Calculated properties

[r2SCAN] BaAu2P4 [Fddd, #70]: volume = 23.3 Å³/atom; vs expt.: volume 22.54 Å³/atom (293 K, diffraction)
[r2SCAN] LuBi2O4Br [P4/mmm, #123]: volume = 17.1 Å³/atom; vs expt.: volume 16.82 Å³/atom (diffraction)